Calculated properties

DFT (r2SCAN) gives baddeleyite-type titania [No. 14] a shear modulus μ of 98.6 GPa, a Young's modulus of elasticity of 251 GPa, a Poisson's ratio (μ) of 0.28, a density of 4.57 g/cm³, a B of 180 GPa and a universal elastic anisotropy index of 0.69. When it is measured, the density is 4.72 g/cm³ (akaogiite) and the bulk modulus is 290 GPa (powder, high-pressure X-ray diffraction). When TiO2 (phase not stated) is measured, the Young's modulus is 283 GPa (298 K, isotropic average from single-crystal elastic constants). When TiO2 (tetragonal) is measured, the shear modulus is 113 GPa (293 K, polycrystal average from single-crystal data) and the Poisson's ratio is 0.268 (293 K, polycrystal average from single-crystal data).

r2SCAN+rVV10 gives triclinic TaIn2F8 [No. 2] a shear modulus μ of 10.2 GPa, a Young's modulus of elasticity of 27.3 GPa, a Poisson's ratio (μ) of 0.34, a density of 5.41 g/cm³, a B of 25.8 GPa and a universal elastic anisotropy index of 6.5.

DFT (r2SCAN) predicts that monoclinic Be2Ta3B4 [No. 12] has a mean imaginary dielectric constant ε₂ due to interband transitions at wavelengths of 800 to 2500 nm of 18.

r2SCAN+rVV10 predicts that trigonal SnLiAsF6 [No. 143] has a me* (DOS) of 2.0 m0, an effective density of states in the conduction band at 300 K of 7.2e+19 per cm³, an E_CB2 − E_CB1 of 0.63 eV, an effective mass of holes of 6.1 m0, a DOS effective mass m*_DOS (holes) of 8.5 m0 and an effective density of states at the valence band edge at 300 K of 6.2e+20 per cm³.

DFT (r2SCAN) predicts that orthorhombic Ga4CaSr [No. 71] has a ⟨q_Bader⟩(Sr) of 1.37 e, a ⟨q_Bader⟩(Ca) of 1.42 e and a ⟨q_Bader⟩(Ga) of -0.70 e.

DFT (r2SCAN) gives ScNiCuSi2 [I-4m2] an unsigned quadrupole coupling constant (QCC) of Ni of 0.629 MHz, a highest pure quadrupole resonance frequency of nickel of 0.314 MHz, an electric field gradient Vzz at Cu of 0.84 ×10²¹ V/m², an asymmetry parameter of the electric field gradient at Cu of 0.00, an unsigned quadrupole coupling constant (QCC) of Cu of 4.47 MHz and a highest pure quadrupole resonance frequency of copper of 2.24 MHz.

DFT (r2SCAN) predicts that tetragonal Ga2Rh4NiCo [No. 123] has a D(EF) of 0.38 per eV per atom.

DFT (r2SCAN) predicts that tetragonal AgRuCa2N [No. 123] has a D(EF) of 0.39 per eV per atom.